DFT results

DFT (PBE) predicts that Ca2NdIn (space group Fm-3m) has a formation energy per atom of -0.11 eV atom⁻¹. PET-MAD-S 1.6+D3(BJ) (machine-learned potential) gives Ga3AlN4 (space group P-43m) a lowest zone-centre optic mode frequency (negative when imaginary) of 198.1 cm⁻¹. DFT (PBEsol) gives Zr5C2N3 (space group R-3m) a cell volume per atom of 12.2 A^3/atom. SevenNet-0 (machine-learned potential) predicts that TaTi2C2Si (space group P-6m2) ([11-20] axis strained uniaxially by +1.6%) has a cell volume per atom of 12.5 A^3/atom. EAM (force field) predicts that Ni3Ag3Al2 (space group Pmm2) (ε_biax = +2% in the (001) plane, all other strains zero) has a strain-induced change in total energy of 8.707 meV atom⁻¹ and a mean biaxial stress (tension positive) of 4.411 GPa. r2SCAN meta-GGA predicts that Li2ReNi3O8 (space group R-3m) has a largest local magnetic moment (spin contribution) of 1.390 μB. DFT-LDA predicts that RuPt (space group R-3m) ((0001) biaxial strain, ε = +1%) (remark: without LO-TO splitting) has a highest phonon wavenumber at q = 0 (without LO–TO splitting) of 223 cm⁻¹. DFT (PBE) gives rhodochrosite (MnCO3) (space group R-3c) (spins alternating (10-10) planes) a largest local magnetic moment (spin contribution) of 4.403 μB and an energy relative to the FM-initialized state of -25.39 meV per Mn atom. Experiment gives MnCO3 (calcite, R-3c) an ordered moment of 5 μB (for Mn). r2SCAN meta-GGA gives Sn4GeSi7 (space group Cm) an a of 18.05 Å, a b-axis length of 4.108 Å, a lattice constant c of 8.291 Å, a mass density of 4.139 g/cm3, an average nearest-neighbor distance of 2.461 Å and a lattice parameter β (conventional cell) of 103.7 °. PBE+D3(BJ) predicts that Mo4S2Se3Te3 (space group Pm) ([100] axis strained uniaxially by -0.75%) has a cell volume per atom of 20.8 A^3/atom. DFT-LDA predicts that K3Sb (space group P6_3/mmc) has an incompressibility of 14 GPa. GFN1-xTB (tight binding) predicts that Si2SnGe (space group P31m) (ε_biax = -3% in the (0001) plane, all other strains zero) has a strain-induced change in total energy of 26.67 meV atom⁻¹ and a mean biaxial stress (tension positive) of -6.140 GPa. DFT (PBE) gives GaAlAsSb (space group Pmm2) ((001) biaxial strain, ε = -3%) a d_max from Al to its first coordination shell of 2.637 Å and an out-of-plane strain normal to (001) of 2.647 %. DFT-LDA gives Nb an electronic DOS in a window of about ±0.2 eV centered on the Fermi energy of 1.460 states/eV per atom, an avg. Fermi velocity vF of 5.802 10⁵ m/s, a polarization-averaged intraband plasma energy of 9.638 eV and a ρ0λ averaged over transport directions of 3.757 10⁻¹⁶ Ω m². Measurements on it find a plasma energy of 7.21 eV (from infrared Drude fit, optical) and a product of resistivity and mean free path of 3.7 10⁻¹⁶ Ω m² (the empirical constant of Goodman and Kuhn). r²SCAN+D4 predicts that In3GaSe4 (space group Pm) ([100] axis strained uniaxially by -2.4%) has an average electron effective mass of 0.12 mₑ. DFT (PBE) gives Cs3Bi7Se12 (space group Cm) ([100] axis strained uniaxially by -1%) a direction-averaged hole mass mh (harmonic mean) of 0.305 mₑ.